- orthorhombic Ti₃NbSi₄ [Pmmm, no. 47], ε_biax = -1.2% in the (001) plane: DFT (PBEsol) volume 14 Å³/atom
- trigonal Nb₂ZrSnS₈ [P3m1, no. 156], ε_biax = -0.8% in the (0001) plane: GFN1-xTB (tight binding) (remark: doubtful: it relaxed to a cell whose proportions differ from the given one's by over 8%) volume 17 Å³/atom
- orthorhombic Ti₃HfO₈ [Immm, no. 71]: DFT (PBE) volume 11 Å³/atom
- tetragonal Ti₅CN₄ [I4/m, no. 87], ε_biax = +1.6% in the (001) plane: DFT (PBE) volume 10 Å³/atom
- trigonal Hg₂MgSeTe₂ [P3m1, no. 156]: PET-MAD-S 1.6 (machine-learned potential) volume 33 Å³/atom
- α-quartz SiO₂ [P3₂21, no. 154]: MACE-MPA-0 (machine-learned potential) volume 13 Å³/atom; vs lab value: volume 12.62 Å³/atom (diffraction)
- Li4CoZnIn2 [R3m]: CHGNet 0.3.0 (machine-learned potential) volume 16 Å³/atom
- orthorhombic NiPtGe₂ [Pmn2₁, no. 31]: DFT (PBE) volume 16 Å³/atom
- orthorhombic PtNiW₂ [Pmm2, no. 25]: PET-OMat-S (machine-learned potential) volume 15 Å³/atom
- monoclinic GaAl₇CaBa [P2, no. 3], ε_biax = +1% in the (010) plane: SevenNet-l3i5 (machine-learned potential) volume 23 Å³/atom
- Sb4AlGaN3P3 [P3m1]: DFT-LDA volume 21 Å³/atom
- orthorhombic Na₂SiO₃ [Cmc2₁, no. 36]: WC volume 13 Å³/atom; vs lab value: volume 12.58 Å³/atom (diffraction)